Calculated properties

At the PET-OMat-S (machine-learned potential) level, Co2Cr in I4/mmm shows an average volume per atom of 11 Å³/atom.

At the SevenNet-0 (machine-learned potential) level, Al2PAs in Cm shows an average volume per atom of 22 Å³/atom.

At the PET-OMat-S+D3(BJ) (machine-learned potential) level, As4S4TeSe in Imm2 (remark: doubtful: it relaxed to a cell whose proportions differ from the given one's by over 8%) shows an average volume per atom of 25 Å³/atom.

At the PBEsol level, Tl3AsSe2S in Cm shows an average volume per atom of 27 Å³/atom.

According to PET-OMat-S (machine-learned potential), α-Si3N4 in P31c has an average volume per atom of 11 Å³/atom. In experiments on Si3N4 (P31c), the volume is 10.49 Å³/atom (diffraction).

According to PET-OMat-S (machine-learned potential), Ni2LaGe2 in I4/mmm has an average volume per atom of 18 Å³/atom.

At the PBE level, GeSiO4 in P21 shows an average volume per atom of 15 Å³/atom.

At the SevenNet-l3i5 (machine-learned potential) level, chalcopyrite silver gallium ditelluride shows an average volume per atom of 32 Å³/atom. In the lab, it shows a volume of 29.51 Å³/atom (diffraction).

According to PBEsol, baddeleyite-type TaNO has an average volume per atom of 11 Å³/atom. Measurements on TaNO (P21/c) find a volume of 10.66 Å³/atom (diffraction).

At the PBE level, rock-salt ZnS in Fm-3m shows an average volume per atom of 16 Å³/atom. When ZnS (4-layer polytype, P63mc) is measured, the volume is 19.81 Å³/atom (diffraction).

At the PBE level, GaAlAg2Te4 in I-4 shows an average volume per atom of 32 Å³/atom.

At the SevenNet-l3i5 (machine-learned potential) level, BeTe in F-43m shows an average volume per atom of 23 Å³/atom.

At the PBE level, PdPtSi2 in Pmc21 shows an average volume per atom of 15 Å³/atom.

At the PBEsol level, CrWO6 in Imma shows an average volume per atom of 14 Å³/atom.

According to SevenNet-l3i5 (machine-learned potential), cubic cadmium(II) telluride in F-43m has an average volume per atom of 36 Å³/atom. Measurements on CdTe (F-43m) find a volume of 34.01 Å³/atom (diffraction).

According to LDA, InBi8LiTe14 in P2/m has an average volume per atom of 32 Å³/atom.

At the MACE-MPA-0 (machine-learned potential) level, Hg3CaSr2 in P-3m1 shows an average volume per atom of 31 Å³/atom.

According to PBEsol, Zn2SeS in P-4m2 has an average volume per atom of 21 Å³/atom.

According to PET-OMat-S (machine-learned potential), Co2NiGe in Fm-3m has an average volume per atom of 11 Å³/atom.

According to PET-OMat-S (machine-learned potential), HfZrTi2O8 in P2 has an average volume per atom of 12 Å³/atom.

At the rev-vdW-DF2 level, GaCCl in P-3m1 shows an average volume per atom of 15 Å³/atom.

According to PBEsol, ZrGe2SiO8 in P2/m has an average volume per atom of 10 Å³/atom.

At the PET-OMAD-S (machine-learned potential) level, omega-zirconium shows an average volume per atom of 22 Å³/atom. Measurements on Zr (Im-3m) find a volume of 23.72 Å³/atom (diffraction).

According to AM05, Zr4CN3 in Pm-3m has an average volume per atom of 12 Å³/atom.

At the PBE+D3(BJ) level, Bi3SbTe6 in Cm shows an average volume per atom of 33 Å³/atom.

At the PBE level, NbZrPb2O6 in P4/m shows an average volume per atom of 14 Å³/atom.

At the CHGNet 0.3.0 (machine-learned potential) level, NdCsTe2 in R-3m (remark: not the ground state) shows an average volume per atom of 43 Å³/atom. In experiments on it, the volume is 40.78 Å³/atom (diffraction).

According to MEAM (force field), Cu4Pt in Immm has an average volume per atom of 13 Å³/atom.

According to PET-MAD-S 1.6 (machine-learned potential), fcc yttrium has an average volume per atom of 33 Å³/atom. As measured, Y (P63/mmc) has a volume of 33.01 Å³/atom (diffraction).

According to PBE, MgCd2ZnS2O2 in Amm2 has an average volume per atom of 20 Å³/atom.

According to r²SCAN, SnTlCsCl6 in F-43m has an average volume per atom of 30 Å³/atom.

At the AM05 level, tetragonal strontium zirconium trioxide in I4/mcm shows an average volume per atom of 14 Å³/atom. Experimentally, SrZrO3 (Pnma) has a volume of 13.79 Å³/atom (diffraction).